DFT (PBEsol) predicts that half-Heusler ZrPtSn (-1.5% axial strain in the [001] direction) has a computed bandgap of 0.9 eV.
Measurements on LiIrGa2 (Fm-3m) find a band gap of 0 eV (a metal, no gap). r2SCAN+rVV10 predicts that full-Heusler LiIrGa$_{2}$ has a computed bandgap of 0.0 eV.
Experimentally, unstrained BeS (F-43m) has a band gap of 5.5 eV. HSE06 hybrid DFT gives B3 beryllium sulphide (biaxially strained by -0.75% in the (110) plane) a computed bandgap of 4.1 eV.
Measurements on MgGeO3 (Pbca) find an optical gap of 5.68 eV (polycrystal, 295 K, diffuse reflectance). evGW@r2SCAN predicts that MgGeO3 (R32) has a computed bandgap of 6.5 eV.